compound & space group & case & method & result & expt. \\
\hline
Heusler ZrNi2Ga & Fm-3m & - & GGA-PBEsol & lattice parameter a 6.033 Å; mass density 8.419 g/cc; average nearest-neighbor distance 2.612 Å & a = 6.098 Å (cubic L2_1 Heusler, powder X-ray diffraction) \\
α-quartz SiO2 & P3121 & +2% biaxial strain in the (0001) plane & GGA-PBEsol & lattice parameter a 5.058 Å; c-axis lattice parameter 5.439 Å; mass density 2.484 g/cc; average nearest-neighbor distance 1.622 Å; shortest Si nearest-neighbour distance 1.622 Å; longest Si–neighbour distance in the first coordination sphere 1.624 Å & unstrained SiO2 (alpha quartz, P3121): a = 4.913, c = 5.405 Å (298 K, X-ray powder diffraction); unstrained SiO2 (β-quartz (low-temperature, trigonal), P3121): density 2.65 g/cm³ (298 K) \\
LiCo2Ge & No. 225 & - & r²SCAN & lattice parameter a 5.542 Å; mass density 7.705 g/cc; average nearest-neighbor distance 2.400 Å & a = 5.673 Å (diffraction) \\
CsCl-type AuZn & - & - & GGA-PBEsol & lattice parameter a 3.128 Å; mass density 14.23 g/cc; average nearest-neighbor distance 2.709 Å & a = 3.152 Å (CsCl type (B2)) \\
TaAlN2 & P3m1 & - & GGA-PBEsol & lattice parameter a 3.115 Å; c-axis lattice parameter 5.604 Å; mass density 8.317 g/cc; average nearest-neighbor distance 1.940 Å & - \\
rock-salt PbTe & No. 225 & - & GGA-PBEsol & lattice parameter a 6.444 Å; mass density 8.312 g/cc; average nearest-neighbor distance 3.222 Å; shortest Te nearest-neighbour distance 3.222 Å; longest Te–neighbour distance in the first coordination sphere 3.222 Å & a = 6.46 Å (single crystal, 300 K), density 8.16 g/cm³ (300 K) \\
YGa2 & No. 191 & (11-20) plane strained biaxially by -2.25% & GGA-PBEsol & lattice parameter a 4.104 Å; c-axis lattice parameter 3.955 Å; mass density 6.461 g/cc; average nearest-neighbor distance 2.602 Å; shortest Ga nearest-neighbour distance 2.373 Å; longest Ga–neighbour distance in the first coordination sphere 2.400 Å & unstrained YGa2 (P6/mmm): a = 4.217, c = 4.111 Å (diffraction) \\
1T-LiTiS2 & P-3m1 & +1.6% biaxial strain in the (11-20) plane & GGA-PBEsol & lattice parameter a 3.418 Å; c-axis lattice parameter 6.254 Å; mass density 3.156 g/cc; average nearest-neighbor distance 2.476 Å; shortest Li nearest-neighbour distance 2.564 Å; longest Li–neighbour distance in the first coordination sphere 2.578 Å & unstrained LiTiS2 (filled CdI2 type, P-3m1): a = 3.435, c = 6.18 Å \\
tetragonal YC2 & No. 139 & at a pressure of 12 GPa & r²SCAN & lattice parameter a 3.551 Å; c-axis lattice parameter 6.073 Å; mass density 4.896 g/cc; average nearest-neighbor distance 1.656 Å; shortest Y nearest-neighbour distance 2.393 Å; longest Y–neighbour distance in the first coordination sphere 2.593 Å & YC2 (CaC2 type, I4/mmm) at ambient pressure: density 4.528 g/cm³; YC2 (I4/mmm) at ambient pressure: a = 3.664, c = 6.169 Å (diffraction) \\
zinc-blende BeSe & F-43m & - & GGA-PBEsol & lattice parameter a 5.135 Å; mass density 4.317 g/cc; average nearest-neighbor distance 2.223 Å & a = 5.14 Å (cF8), density 4.315 g/cm³ (sphalerite) \\
NiAs-type SnCu & - & +1% [0001] uniaxial strain & GGA-PBEsol & lattice parameter a 4.107 Å; c-axis lattice parameter 5.030 Å; mass density 8.237 g/cc; average nearest-neighbor distance 2.600 Å; shortest Sn nearest-neighbour distance 2.684 Å; longest Sn–neighbour distance in the first coordination sphere 2.684 Å & unstrained SnCu (NiAs type (B8), P63/mmc): a = 4.2, c = 5.1 Å \\
B2AsSb & No. 115 & - & r²SCAN & lattice parameter a 3.549 Å; c-axis lattice parameter 5.044 Å; mass density 5.706 g/cc; average nearest-neighbor distance 2.149 Å & - \\
NaSbF6 & No. 225 & +1.5% [111] uniaxial strain & r²SCAN & lattice parameter a 8.279 Å; mass density 3.029 g/cc; average nearest-neighbor distance 1.937 Å & unstrained NaSbF6 (cubic, Fm-3m): a = 8.201 Å (single crystal) \\
cubic BAs & F-43m & - & GGA-PBEsol & lattice parameter a 4.778 Å; mass density 5.221 g/cc; average nearest-neighbor distance 2.069 Å; mean As–neighbor distance (4 nearest neighbors) 2.069 Å & a = 4.777 Å (cubic, 298 K), density 5.22 g/cm³ \\
breithauptite (NiSb) & - & - & GGA-PBEsol & lattice parameter a 3.914 Å; c-axis lattice parameter 5.075 Å; mass density 8.900 g/cc; average nearest-neighbor distance 2.565 Å & a = 3.948, c = 5.15 Å (NiAs type), density 8.23 g/cm³ (breithauptite, specific gravity) \\
TiAgAl2 & P3m1 & - & GGA-PBEsol & lattice parameter a 2.861 Å; c-axis lattice parameter 9.142 Å; mass density 5.372 g/cc; average nearest-neighbor distance 2.786 Å & - \\
Bi2O2Se & I4/mmm & +1.5% biaxial strain in the (001) plane & GGA-PBEsol & lattice parameter a 3.932 Å; c-axis lattice parameter 12.01 Å; mass density 9.458 g/cc; average nearest-neighbor distance 2.519 Å; shortest Bi nearest-neighbour distance 2.327 Å; longest Bi–neighbour distance in the first coordination sphere 2.327 Å & unstrained Bi2O2Se (tetragonal layered, I4/mmm): a = 3.88, c = 12.16 Å \\
ordered In0.5Al0.5P & No. 156 & (0001) plane strained biaxially by -1.6% & GGA-PBEsol & lattice parameter a 3.935 Å; c-axis lattice parameter 6.645 Å; mass density 3.797 g/cc; average nearest-neighbor distance 2.398 Å; shortest In nearest-neighbour distance 2.482 Å; longest In–neighbour distance in the first coordination sphere 2.541 Å & - \\
InAlN2 & R3m & -1% biaxial strain in the (0001) plane & GGA-PBEsol & lattice parameter a 3.265 Å; c-axis lattice parameter 16.46 Å; mass density 5.567 g/cc; average nearest-neighbor distance 1.944 Å; shortest Al nearest-neighbour distance 1.860 Å; longest Al–neighbour distance in the first coordination sphere 1.968 Å & - \\
rock-salt HfC & - & - & GGA-PBEsol & lattice parameter a 4.607 Å; mass density 12.94 g/cc; average nearest-neighbor distance 2.304 Å; mean Hf–neighbor distance (6 nearest neighbors) 2.304 Å & a = 4.64 Å, density 12.6 g/cm³ (theoretical density) \\
Cu2O & No. 224 & - & GGA-PBEsol & lattice parameter a 4.232 Å; mass density 6.269 g/cc; average nearest-neighbor distance 1.833 Å; shortest O nearest-neighbour distance 1.833 Å; longest O–neighbour distance in the first coordination sphere 1.833 Å & a = 4.27 Å (cuprite, 299 K), density 6 g/cm³ (cubic, 298 K) \\
CdZnS2 & P-4m2 & - & GGA-PBEsol & lattice parameter a 3.933 Å; c-axis lattice parameter 5.656 Å; mass density 4.592 g/cc; average nearest-neighbor distance 2.382 Å; shortest S nearest-neighbour distance 2.340 Å; longest S–neighbour distance in the first coordination sphere 2.510 Å & - \\
rock-salt RbH & No. 225 & - & GGA-PBEsol & lattice parameter a 5.927 Å; mass density 2.759 g/cc; average nearest-neighbor distance 2.963 Å; mean Rb–neighbor distance (6 nearest neighbors) 2.963 Å & a = 6.037 Å (X-ray diffraction), density 2.6 g/cm³ (rock salt, direct determination) \\
K4ZnP2 & No. 166 & - & GGA-PBEsol & lattice parameter a 5.580 Å; c-axis lattice parameter 25.93 Å; mass density 2.021 g/cc; average nearest-neighbor distance 2.811 Å; average distance from P to the nearest atom 2.197 Å & a = 5.664 Å (single crystal, single-crystal X-ray diffraction) \\
delta′-NbN & - & - & GGA-PBEsol & lattice parameter a 2.958 Å; c-axis lattice parameter 5.503 Å; mass density 8.517 g/cc; average nearest-neighbor distance 2.193 Å & a = 2.968, c = 5.548 Å (hexagonal); NbN (NaCl type, Fm-3m): density 8.4 g/cm³ \\
L10 AuCu & - & - & GGA-PBEsol & lattice parameter a 2.841 Å; c-axis lattice parameter 3.522 Å; mass density 15.22 g/cc; average nearest-neighbor distance 2.671 Å; shortest Au nearest-neighbour distance 2.671 Å; longest Au–neighbour distance in the first coordination sphere 2.841 Å & a = 2.8, c = 3.67 Å (diffraction); AuCu (tetra-auricupride, P4/mmm): density 15.03 g/cm³ \\
2H-GeC & - & (0001) plane strained biaxially by +1% & GGA-PBEsol & lattice parameter a 3.261 Å; c-axis lattice parameter 5.299 Å; mass density 5.761 g/cc; average nearest-neighbor distance 1.993 Å; shortest C nearest-neighbour distance 1.993 Å; longest C–neighbour distance in the first coordination sphere 1.994 Å & - \\
fluorite CdF2 & - & at a pressure of 10 GPa & GGA-PBEsol & lattice parameter a 5.262 Å; mass density 6.857 g/cc; average nearest-neighbor distance 2.279 Å; shortest Cd nearest-neighbour distance 2.279 Å; longest Cd–neighbour distance in the first coordination sphere 2.279 Å; relative volume variation -7.274 % & CdF2 (cF12, Fm-3m) at ambient pressure: a = 5.39 Å; CdF2 (fluorite, Fm-3m) at ambient pressure: density 6.34 g/cm³ (single crystal, 297.65 K) \\
Nb & Im-3m & at 6 GPa & GGA-PBEsol & lattice parameter a 3.238 Å; mass density 9.092 g/cc; average nearest-neighbor distance 2.804 Å; shortest Nb nearest-neighbour distance 2.804 Å; longest Nb–neighbour distance in the first coordination sphere 2.804 Å; relative volume variation -2.993 % & Nb (bcc, Im-3m) at ambient pressure: a = 3.29 Å (298 K); Nb (cubic, Im-3m) at ambient pressure: density 8.57 g/cm³ (298 K) \\
α-Sn & Fd-3m & at 4 GPa & GGA-PBEsol & lattice parameter a 6.371 Å; mass density 6.097 g/cc; average nearest-neighbor distance 2.759 Å; shortest Sn nearest-neighbour distance 2.759 Å; longest Sn–neighbour distance in the first coordination sphere 2.759 Å; relative volume variation -7.602 % & Sn (α (gray tin, diamond cubic), Fd-3m) at ambient pressure: a = 6.489 Å (298 K); Sn (α (grey tin), cubic, Fd-3m) at ambient pressure: density 5769 kg/m³ \\
AlB2-type ZrB2 & - & at a pressure of 10 GPa & GGA-PBEsol & lattice parameter a 3.117 Å; c-axis lattice parameter 3.460 Å; mass density 6.434 g/cc; average nearest-neighbor distance 2.032 Å; shortest B nearest-neighbour distance 1.800 Å; longest B–neighbour distance in the first coordination sphere 1.800 Å & ZrB2 (AlB2 type, P6/mmm) at ambient pressure: density 6.09 g/cm³ (X-ray density); ZrB2 (hexagonal, P6/mmm) at ambient pressure: a = 3.169, c = 3.53 Å \\
IrO2 & P42/mnm & -1.2% biaxial strain in the (001) plane & GGA-PBEsol & lattice parameter a 4.418 Å; c-axis lattice parameter 3.178 Å; mass density 12.01 g/cc; average nearest-neighbor distance 1.938 Å; shortest Ir nearest-neighbour distance 1.938 Å; longest Ir–neighbour distance in the first coordination sphere 1.983 Å & unstrained IrO2 (P42/mnm): density 11.7 g/cm³; unstrained IrO2 (rutile, P42/mnm): a = 4.49, c = 3.14 Å \\